{"compound": "Sr2MgGa3", "space_group": "Cm, No. 8", "method": "HSE06", "E_form [eV/atom]": -0.40}
{"compound": "Cs4RbKBi2", "space_group": "P-6, No. 174", "method": "MACE-MPA-0 (machine-learned potential)", "E_form [eV/atom]": -0.36}
{"compound": "InAlAsSb", "space_group": "P4/mmm", "method": "optB88-vdW", "E_form [eV/atom]": -0.03}
{"compound": "MgAg2SnSe4", "space_group": "I-4, No. 82", "method": "HSE06", "E_form [eV/atom]": -0.61}
{"compound": "Rh2Au4In7Sn", "space_group": "Pm", "method": "r2SCAN", "E_form [eV/atom]": -0.28}
{"compound": "ZrNb2SiC4", "space_group": "P3m1, No. 156", "method": "optB88-vdW", "remark": "doubtful: it includes the strain energy of another functional's geometry", "E_form [eV/atom]": -0.09}
{"compound": "CsCl-type TiAl", "method": "r2SCAN", "E_form [eV/atom]": -0.31, "experiment": "TiAl (P4/mmm): formation enthalpy -73 kJ/mol"}
{"compound": "RbTlHg2Sb2", "space_group": "P-3m1, No. 164", "method": "vdW-DF2", "E_form [eV/atom]": -0.12}
{"compound": "anatase TiO2", "space_group": "I41/amd", "method": "rev-vdW-DF2", "E_form [eV/atom]": -3.27, "experiment": "formation enthalpy -3.246 eV/atom (anatase, 298 K)"}
{"compound": "MoPt2Se3Te3", "space_group": "P3m1", "method": "rev-vdW-DF2", "E_form [eV/atom]": -0.24}
{"compound": "Ge2Pb3ZnO6", "space_group": "P4mm", "method": "r2SCAN+rVV10", "E_form [eV/atom]": -1.16}
{"compound": "Hf2Nb3WN6", "space_group": "Amm2, No. 38", "method": "HSE06", "E_form [eV/atom]": -1.18}